ZnSnN2 (I-42d), on the lattice of ZnTiN2 by DFT-HSE06 => calculated band gap 1.57 eV
ScZr₄TaSi₄ (P4/m) by HISS+SOC => calculated band gap 0.00 eV
CaBePH (P3m1) by DFT-r2SCAN => calculated band gap 1.46 eV
Fe₃InSn₂ (P6/mmm) by rev-vdW-DF2 (remark: not the ground state) => calculated band gap 0.00 eV
Ta₅W (Cmmm) by DFT-HSE06 => calculated band gap 0.00 eV
ordered KGa₀.₅In₀.₅O₂ (P2/m) by HISS+SOC => calculated band gap 5.09 eV
Li₃Nb₃FeOs₂Sn₃ (Imm2) by DFT-HSE06 => calculated band gap 0.98 eV
MgYScCo2 (I-4m2) by HISS => calculated band gap 0.00 eV
CdP₄ (P2₁/c) by DFT (LDA) (remark: doubtful: the gap is so narrow that the bands may be crossed or inverted) => calculated band gap 0.04 eV [experiment: band gap = 1.15 eV (monoclinic, polycrystal, thermal gap from electrical measurements, resistivity and Hall constant)]
GeSi₅ (I4̄m2) by QSGW => calculated band gap 1.19 eV
NaYSSe (R3m) by DFT-PBEsol => calculated band gap 1.82 eV
Ag₂HgPbS₂TeSe (P1) by BLYP => calculated band gap 0.00 eV
BaAgAsSe3 (P21/m), on the lattice of BaAgSbSe3 by DFT-PBEsol => calculated band gap 0.00 eV
Sr2SiGeN4 (I-4) by DFT-PBEsol => calculated band gap 3.40 eV
Zr₄Sc₂C₃ (C2/m) by BEEF-vdW => calculated band gap 0.00 eV
NaAgF₂ (P2₁/m), +2% axial strain along [100] at fixed cross-section by DFT-HSE06 => calculated band gap 2.71 eV
pyrochlore Lu₂Ti₂O₇ (Fd3̄m), under uniaxial strain of +0.5% in the [001] direction by DD-RSH-CAM => calculated band gap 5.46 eV
Ca₃Ga₂As₄ (C2/c) by MN12-SX => calculated band gap 1.40 eV
SrLaRu₂Ge₂ (P4mm) by AM05 => calculated band gap 0.00 eV
GaAl₂P₃ (C222) by B3PW91 => calculated band gap 2.74 eV
Cd2Be3S3Se2 (R3m) by DFT-HSE06 => calculated band gap 2.04 eV
chalcopyrite MgSnAs2 (I-42d) by HISS => calculated band gap 1.69 eV
AuAlSe₂ (C2/c) by rMS-RPBEl => calculated band gap 1.00 eV
KY₂F₇ (Cmmm), in the KSc₂F₇ lattice by DFT-HSE06 => calculated band gap 8.47 eV
Ag₃C₃N₃TeS₂ (Cm) by DD-r²SCANH => calculated band gap 4.34 eV
ordered Mg₀.₂Hg₀.₂Zn₀.₆S (R3m) by DD-r²SCANH+SOC => calculated band gap 2.47 eV
Zn (Fm-3m) by HISS => calculated band gap 0.00 eV [experiment: Zn (P63/mmc): band gap = 0 eV (a metal, no gap)]
ordered In₀.₅Ga₁.₅AsBi (Amm2), in the InGa₃As₂Sb₂ lattice by DFT-PBEsol => calculated band gap 0.00 eV
zinc-blende SiGe (F-43m), +1% uniaxial strain along [110], other dimensions held by rSCAN => calculated band gap 0.72 eV [experiment: Si0.5Ge0.5 (alloy, amorphous): optical gap = 1.43 eV (film, hydrogenated a-Si,Ge:H, about 50 at.% Ge, magnetron sputtered, Tauc plot)]
IrPTe (P2₁3) by DFT-HSE06 => calculated band gap 1.53 eV
YSc₃O₈ (Cm), ε_biax = +1.6% in the (010) plane by DFT-PBEsol => calculated band gap 3.32 eV
GaAlB2N4 (R3m), -1% biaxial strain in the (0001) plane by DFT-HSE06 => calculated band gap 3.89 eV